At the TPSS level, RbTlAu2I4 in No. 23 (remark: doubtful: it includes the strain energy of another functional's geometry) shows a formation energy of -0.6 eV per atom. As measured, PtGa (P213) has a formation enthalpy of -114.6 kJ/mol (298 K, direct synthesis calorimetry). According to r2SCAN+rVV10, PtGa in R-3m has a formation energy of -0.6 eV per atom. At the SevenNet-0 (machine-learned potential) level, Pd4NiAuIn6 in No. 139 shows a formation energy of -0.4 eV per atom. At the revTPSS level, IrC6N6H3 in No. 162 (remark: doubtful: it includes the strain energy of another functional's geometry) shows a formation energy of 0.3 eV per atom. According to GAM, LiAgAuTaTe4 in P222 (remark: doubtful: it includes the strain energy of another functional's geometry) has a formation energy of -0.2 eV per atom. According to WC, MgPt5P in No. 123 (remark: doubtful: it includes the strain energy of another functional's geometry) has a formation energy of -0.6 eV per atom. At the optB86b-vdW level, PtCu4Ni2 in No. 2 (remark: doubtful: it includes the strain energy of another functional's geometry) shows a formation energy of 0.0 eV per atom. At the PET-MAD-S 1.6 (machine-learned potential) level, BaAu4Sb2 in R-3m shows a formation energy of -0.4 eV per atom. According to LDA, Pb7Bi3O2 in I4/mmm has a formation energy of -0.4 eV per atom. At the r2SCAN+SOC level, V2TaGe6 in No. 21 (remark: doubtful: it includes the strain energy of another functional's geometry) shows a formation energy of -0.1 eV per atom. According to LDA, ordered Mg0.5Zn0.5SnO2 in No. 25 (remark: doubtful: it includes the strain energy of another functional's geometry) has a formation energy of -1.7 eV per atom. At the MACE-MPA-0 (machine-learned potential) level, ordered In0.8Al0.2P0.6Sb0.4 in No. 119 shows a formation energy of -0.2 eV per atom. At the PET-OMat-S (machine-learned potential) level, MnFe2SiGe in P2/m shows a formation energy of -0.2 eV per atom. At the N12 level, VZrPtS6 in No. 156 (remark: doubtful: it includes the strain energy of another functional's geometry) shows a formation energy of -0.7 eV per atom. According to rVV10, CoTeMoO6 in P21212 (remark: not the ground state) has a formation energy of -1.5 eV per atom. At the AM05 level, Hf3Al in No. 223 shows a formation energy of -0.2 eV per atom. At the r2SCAN level, In7N3Sb2As2 in No. 1 shows a formation energy of -0.1 eV per atom. At the MS2 level, Ga4Al2PSb5 in No. 156 (remark: doubtful: it includes the strain energy of another functional's geometry) shows a formation energy of -0.2 eV per atom. According to optPBE-vdW, Ba2FeH6 in Fm-3m (remark: doubtful: it includes the strain energy of another functional's geometry) has a formation energy of -0.5 eV per atom. According to BEEF-vdW, Cu2SiTe3 in No. 8 (Cm-type ordering) (remark: doubtful: it includes the strain energy of another functional's geometry) has a formation energy of 0.0 eV per atom. At the mBEEF level, HfZrTiS6 in No. 8 (remark: doubtful: it includes the strain energy of another functional's geometry) shows a formation energy of -1.6 eV per atom. At the LDA level, CaOF in C2/m shows a formation energy of -3.3 eV per atom. At the RPA@r2SCAN level, Zr2ZnAl in No. 123 (remark: doubtful: it includes the strain energy of another functional's geometry) shows a formation energy of -0.4 eV per atom. According to r2SCAN, In3Al2N2P3 in No. 160 has a formation energy of -0.4 eV per atom.